First-principles data

cuprite (Cu₂O)
functional: DFT (r2SCAN)
cell parameter a: 4.246 Å
measured: a = 4.26 Å (cubic)

KSrCO3F (Amm2), Y substituting for Sr, under +2% of biaxial strain in the (11-20) plane, 1 in 4
functional: DFT (PBE)
cell parameter a: 4.862 Å
lattice constant b: 5.177 Å
lattice parameter c: 9.411 Å
average distance from the dopant site to its 8 nearest neighbors: 2.434 Å
ΔV_atom/V_atom: -1.275 %

tungsten ruthenium iridium oxide WRuIr₂O₈ (Cmmm)
functional: DFT (PBE)
cell parameter a: 6.503 Å
lattice constant b: 6.642 Å
lattice parameter c: 6.188 Å

C₂NaO₆Y (C2), B atom occupying a C lattice site, on 1 of 6 sublattice sites
functional: DFT (PBE)
cell parameter a: 7.056 Å
lattice constant b: 5.117 Å
lattice parameter c: 7.442 Å
average distance from the dopant site to its 3 nearest neighbors: 1.372 Å
ΔV_atom/V_atom: 1.324 %

titanium tantalum silicide TiTaSi₂ (Immm), Al atom occupying a Si lattice site, (010) biaxial strain ε∥ = +1% (ordered-cell indexing), 1 of 16 sublattice sites
functional: DFT (PBE)
cell parameter a: 3.607 Å
lattice constant b: 4.504 Å
lattice parameter c: 7.595 Å
average distance from the dopant site to its 12 nearest neighbors: 2.797 Å
ΔV_atom/V_atom: 0.020 %

BiSSbTe₂, nanosheet
functional: DFT (PBE)
cell parameter a: 4.232 Å
lattice constant b: 7.344 Å
out-of-plane distance between the outermost atoms: 7.026 Å

CoNi (P-6m2)
functional: DFT (PBEsol)
cell parameter a: 2.450 Å
lattice parameter c: 3.991 Å

Ag5CdSn2 (Pmm2)
functional: DFT (PBEsol)
cell parameter a: 4.734 Å
lattice constant b: 6.057 Å
lattice parameter c: 5.238 Å

indium arsenide InAs, thin film exposing the (110) face, roughly 13 angstroms thick
functional: DFT (PBEsol)
cell parameter a: 4.298 Å
lattice constant b: 6.078 Å
nearest-neighbor distance averaged over all atoms: 2.621 Å
out-of-plane distance between the outermost atoms: 11.33 Å

ordered Hf₀.₇₅Zr₀.₂₅ (P6̄m2)
functional: DFT (PBE)
cell parameter a: 3.212 Å
lattice parameter c: 10.18 Å
crystallographic density Dx: 11.44 g/cm3
nearest-neighbor distance averaged over all atoms: 3.141 Å
smallest interatomic separation: 3.132 Å

lanthanum yttrium selenide LaY₃Se₄ (Pm3̄m), Lu atom occupying a La lattice site, on 1 of 4 sublattice sites
functional: DFT (r2SCAN)
cell parameter a: 5.825 Å
average distance from the dopant site to its 6 nearest neighbors: 2.796 Å
ΔV_atom/V_atom: -1.669 %

tin zinc oxide Sn₃ZnO₄ (Pmm2)
functional: PBE+D3(BJ)
cell parameter a: 3.810 Å
lattice constant b: 7.775 Å
lattice parameter c: 4.703 Å
crystallographic density Dx: 5.788 g/cm3
nearest-neighbor distance averaged over all atoms: 2.121 Å
average layer spacing d_avg: 4.702 Å

hafnium tin oxide HfSn₃O₈ (Pmmm), Ga atom occupying a Sn lattice site (site 2 of 3), on 1 of 6 sublattice sites
functional: DFT (r2SCAN)
cell parameter a: 3.179 Å
lattice constant b: 6.725 Å
lattice parameter c: 6.767 Å
average distance from the dopant site to its 6 nearest neighbors: 2.012 Å
ΔV_atom/V_atom: -1.404 %

ordered In₀.₅Ga₀.₅As (P1), Zn atom occupying an In lattice site (site 2 of 3), on 1 of 6 sublattice sites
functional: DFT (PBEsol)
cell parameter a: 4.107 Å
lattice constant b: 7.153 Å
lattice parameter c: 10.97 Å
average distance from the dopant site to its 4 nearest neighbors: 2.442 Å
ΔV_atom/V_atom: -2.544 %

hafnium carbide HfC (I4/mmm), +1% biaxial strain in the (001) plane
functional: DFT (PBEsol)
cell parameter a: 3.289 Å
lattice parameter c: 4.586 Å

S₄Se₂W₃ (Cm), Cl atom occupying a S lattice site (site 1 of 4), dopant: Cl, 5%
functional: PBE+D3(BJ)
cell parameter a: 12.50 Å
lattice constant b: 3.192 Å
lattice parameter c: 9.625 Å
average distance from the dopant site to its 3 nearest neighbors: 2.480 Å
ΔV_atom/V_atom: -0.015 %

zirconium titanium carbide Zr₂TiC₃ (Immm)
functional: DFT (PBE)
cell parameter a: 3.249 Å
lattice constant b: 4.607 Å
lattice parameter c: 9.732 Å
crystallographic density Dx: 6.072 g/cm3
nearest-neighbor distance averaged over all atoms: 2.269 Å
smallest interatomic separation: 2.245 Å

calcium cadmium molybdenum oxide CaCdMo₂O₈ (I4̄), vanadium atom occupying a Mo lattice site (site 2 of 2), on 1 of 4 sublattice sites
functional: DFT (PBEsol)
cell parameter a: 5.151 Å
lattice parameter c: 11.22 Å
average distance from the dopant site to its 4 nearest neighbors: 1.730 Å
ΔV_atom/V_atom: -1.103 %

Sn2GeSiO8 (C2/m)
functional: DFT (r2SCAN)
cell parameter a: 9.055 Å
lattice constant b: 6.002 Å
lattice parameter c: 4.544 Å

GeHf₃Rh₃Si₂ (P3)
functional: DFT (PBEsol)
cell parameter a: 6.482 Å
lattice parameter c: 3.844 Å

CoMnN2 (R3m)
functional: DFT (PBEsol)
cell parameter a: 2.978 Å
lattice parameter c: 14.51 Å
crystallographic density Dx: 6.341 g/cm3
nearest-neighbor distance averaged over all atoms: 1.784 Å
smallest interatomic separation: 1.745 Å

sodium lithium tin arsenide NaLiSn₄As₄ (P1̄), Ga atom occupying a Sn lattice site (site 1 of 2), on 1 of 12 sublattice sites
functional: DFT (r2SCAN)
cell parameter a: 4.012 Å
lattice constant b: 6.942 Å
lattice parameter c: 9.265 Å
average distance from the dopant site to its 3 nearest neighbors: 2.418 Å
ΔV_atom/V_atom: -0.203 %

lanthanum platinum silicide LaPt₂Si₂ (P4/nmm)
functional: DFT (PBE)
cell parameter a: 4.330 Å
lattice parameter c: 9.906 Å
crystallographic density Dx: 10.46 g/cm3
nearest-neighbor distance averaged over all atoms: 2.635 Å
smallest interatomic separation: 2.470 Å
measured: a = 4.291, c = 9.836 Å (polycrystal, 295 K, powder X-ray diffraction)

lanthanum yttrium lutetium oxide La₂YLuO₆ (P3m1)
functional: DFT (PBE)
cell parameter a: 3.794 Å
lattice parameter c: 11.94 Å
crystallographic density Dx: 7.115 g/cm3
nearest-neighbor distance averaged over all atoms: 2.337 Å
smallest interatomic separation: 2.202 Å

theta-Al₂O₃, N atom occupying an O lattice site (site 2 of 3), dopant: N, 8.33%
functional: DFT (PBEsol)
cell parameter a: 11.98 Å
lattice constant b: 2.939 Å
lattice parameter c: 5.594 Å
average distance from the dopant site to its 3 nearest neighbors: 1.848 Å
ΔV_atom/V_atom: 1.363 %

2H-AlN
functional: DFT (PBEsol)
cell parameter a: 3.114 Å
lattice parameter c: 4.984 Å
crystallographic density Dx: 3.253 g/cm3
nearest-neighbor distance averaged over all atoms: 1.891 Å
smallest interatomic separation: 1.891 Å
measured: a = 3.11, c = 4.98 Å (bulk), density = 3.26 g/cm³ (2H)

ruthenium mercury silicide Ru₂HgSi (P4/mmm)
functional: DFT (PBEsol)
cell parameter a: 2.917 Å
lattice parameter c: 6.780 Å

AsGaInSb (Pm)
functional: DFT (PBE)
cell parameter a: 7.596 Å
lattice constant b: 4.387 Å
lattice parameter c: 7.614 Å

Hf₂Se₅TeZr (Cm)
functional: PBE+D3(BJ)
cell parameter a: 14.00 Å
lattice constant b: 3.744 Å
lattice parameter c: 8.986 Å
crystallographic density Dx: 7.123 g/cm3
nearest-neighbor distance averaged over all atoms: 2.679 Å
β angle of the conventional unit cell: 106.1 deg

B2 TiZn (Pm-3m), Mo substituting for Ti, 1 in 16
functional: DFT (PBE)
cell parameter a: 3.140 Å
average distance from the dopant site to its 8 nearest neighbors: 2.748 Å
ΔV_atom/V_atom: -0.454 %

barium nickel selenide BaNiSe₂ (R3̄m)
functional: DFT (PBEsol)
cell parameter a: 4.087 Å
lattice parameter c: 19.47 Å

S₃Se₃Sn₂Ta, I atom occupying a S lattice site (site 1 of 3) in a sheet, on 1 of 9 sublattice sites
functional: DFT (PBE)
cell parameter a: 3.714 Å
lattice constant b: 20.30 Å
out-of-plane distance between the outermost atoms: 3.515 Å
average distance from the dopant site to its 3 nearest neighbors: 3.146 Å
change in the in-plane area per atom: 2.803 %